Computed values

PET-OMAD-S (machine-learned potential) predicts that Cd<sub>2</sub>Zn<sub>2</sub>PbGeO<sub>8</sub> in Pmm2 (+1.5% shear strain between [100] and [010]) has an E<sub>strain</sub> of 0.343 meV/atom and a shear stress of 0.565 GPa.
PBE predicts that Nb<sub>3</sub>AsP<sub>2</sub> in Cm (+0.75% biaxial strain in the (001) plane) has an atomic volume of 16.7 A^3/atom.
LDA predicts that Ga<sub>3</sub>As<sub>2</sub>Sb in I-4m2 (remark: doubtful: so small a gap may close between the k-points) has a calculated VBM–CBM gap of 0.06 eV.
PBE predicts that W<sub>2</sub>Ag in Fmmm (+1.5% uniaxial strain along [100]) has a unit cell dimension a of 3.244 Å, a b-axis lattice constant of 4.395 Å, a c-axis length of 13.99 Å, a ρ of 15.83 g/cc, an average nearest-neighbor distance ⟨d<sub>NN</sub>⟩ of 2.732 Å and a minimum distance from W to its nearest neighbors of 2.732 Å.
LDA predicts that PdReS<sub>4</sub> in P2/m has a frequency of the lowest Γ-point optical mode (negative values denote imaginary frequencies) of 103.2 cm-1.
PET-MAD-S 1.6+D3(BJ) (machine-learned potential) gives ordered InSe<sub>0.5</sub>S<sub>0.5</sub> in Pm (Pm order with 56% unlike pairs) an atomic volume of 27.8 A^3/atom.
PET-OMat-S (machine-learned potential) predicts that LaSc<sub>2</sub>RuO<sub>6</sub> in R3 (+4.5% shear strain between [0001] and [1-100]) has an E<sub>strain</sub> of 3.887 meV/atom and a shear stress of 2.116 GPa.
PBEsol gives TiNbN2 in P4/mmm (+2.4% biaxial strain in the (110) plane, other dimensions held) an average DOS within approximately ±0.2 eV of the Fermi level of 0.499 states/eV per atom, an E<sub>strain</sub> of 26.34 meV/atom and an average in-plane stress (σ<sub>xx</sub> + σ<sub>yy</sub>)/2 (tensile > 0) of 17.30 GPa.
mBJ gives CsRbSn<sub>2</sub>I<sub>6</sub> in P4/mmm an orientationally averaged effective hole mass (harmonic average) of 0.047 m_e.
PBEsol gives macedonite (PbTiO<sub>3</sub>) (+2% biaxial strain in the (001) plane, other dimensions held) (remark: doubtful) a conduction-band effective mass of 0.84 m_e.
PBEsol predicts that Te<sub>5</sub>Se<sub>7</sub> in P1 (+2% biaxial strain in the (001) plane) has an atomic volume of 27.5 A^3/atom.
PBE+D3 predicts that β-InSe in P6<sub>3</sub>/mmc (+1.6% biaxial strain in the (0001) plane) (remark: without LO-TO splitting) has an ω<sub>max</sub>(Γ) of 220 cm-1. As measured, unstrained InSe (P63/mmc) has a highest zone-centre phonon of 227 cm⁻¹ (micro-Raman at room temperature).
PBE gives VWO5 in Pmn21 (spins ferromagnetic) an atomic volume of 13.2 A^3/atom.
SCAN gives K2NaGaAs2 in Ibam (-1% biaxial strain in the (001) plane) a conduction-band effective mass of 0.15 m_e.
vdW-DF2 predicts that WCl<sub>2</sub>Br<sub>2</sub> in Cm (at 3 GPa) has an atomic volume of 24.9 A^3/atom.
r2SCAN gives argutite (GeO<sub>2</sub>) (-1% biaxial strain in the (001) plane) an E<sub>strain</sub> of 2.588 meV/atom and an average in-plane stress (σ<sub>xx</sub> + σ<sub>yy</sub>)/2 (tensile > 0) of -4.393 GPa.
LDA gives ReMoWSe<sub>9</sub> in P3m1 an atomic volume of 28.3 A^3/atom.
PBE gives Ca<sub>2</sub>Co<sub>2</sub>Ga in C2/c a unit cell dimension a of 9.213 Å, a b-axis lattice constant of 5.678 Å, a c-axis length of 7.593 Å and an angle β between the conventional lattice vectors a and c of 101.8 degrees.
r2SCAN gives B2 CoGa in Pm-3m (remark: without LO-TO splitting) an ω<sub>max</sub>(Γ) of 244 cm-1.
LDA predicts that Ta3NbC4 in Cmmm (remark: doubtful: it includes the strain energy of another functional's geometry) has a ΔE vs. I4/mmm order of -0.585 meV/atom.
HSE06@PBE gives GaBNAs in P-6m2 a calculated VBM–CBM gap of 1.02 eV.
PBE predicts that a sheet of NbWReS<sub>6</sub> (-0.5% uniaxial strain in its plane, at right angles to a shortest lattice vector) has a transverse in-plane strain ε<sub>trans</sub> of 0.128 %.
MACE-MPA-0 (machine-learned potential) gives NbSiO<sub>4</sub> in P2 (remark: doubtful: it relaxed to a cell whose proportions differ from the given one's by over 8%) an atomic volume of 18.3 A^3/atom.
PET-OMat-S (machine-learned potential) gives HfZrCu<sub>2</sub>Si<sub>4</sub> in P4mm a frequency of the lowest Γ-point optical mode (negative values denote imaginary frequencies) of 113.3 cm-1.